Calculated properties

According to mBEEF, a (110)-oriented Ni4CuAl3 surface (P4/mmm) (10.2 Å film) has an electron work function of 4.91 eV.
At the r2SCAN+rVV10 level, Co_Li in LiIO3 (P3) (1 in 6) shows a total spin moment per cell of 2 Bohr magnetons and a maximum site-projected spin moment of 1.961 Bohr magnetons.
According to r2SCAN0, CsCaAt3 (Cmcm) has a computed width of the largest electronic gap close to E_F of 4.629 eV and a computed gap between the highest occupied and lowest unoccupied levels of 4.629 eV.
According to PET-OMat-S (machine-learned potential), Ta substituting for Fe in FeAl (Pm-3m) (1 in 16) has a ΔE_sub of 1.14 eV.
In the lab, MgZn2O3 (alloy, P63mc) shows a band gap of 3.99 eV (film, optical transmission). According to hybrid DFT (HSE06), Ag_Zn (site 2 of 2) in MgZn2O3 (P-3m1) (1 in 16) has a computed width of the largest electronic gap close to E_F of 1.450 eV, a computed gap between the highest occupied and lowest unoccupied levels of 0.000 eV, a total spin moment per cell of 1 Bohr magnetons and a maximum site-projected spin moment of 0.353 Bohr magnetons.
In the lab, AlAsO4 (P3121) shows a volume of 13.68 Å³/atom (diffraction). According to DFT (PBEsol), AlAsO4 (P21) has a mean atomic volume of 16.7 Å³/atom.
According to r2SCAN+SOC, TaMo2 (P-3m1) has a D(E) averaged from about 0.4 eV below to about 0.4 eV above E_F of 0.524 states/eV per atom.
At the DFT (r2SCAN) level, MgY3Ir2 (P4/mmm) shows a lattice constant a of 3.491 Å, a lattice constant c of 11.09 Å, a ρ of 8.299 g/cm^3, an average nearest-neighbor distance of 3.005 Å and a minimum interatomic distance of 2.917 Å.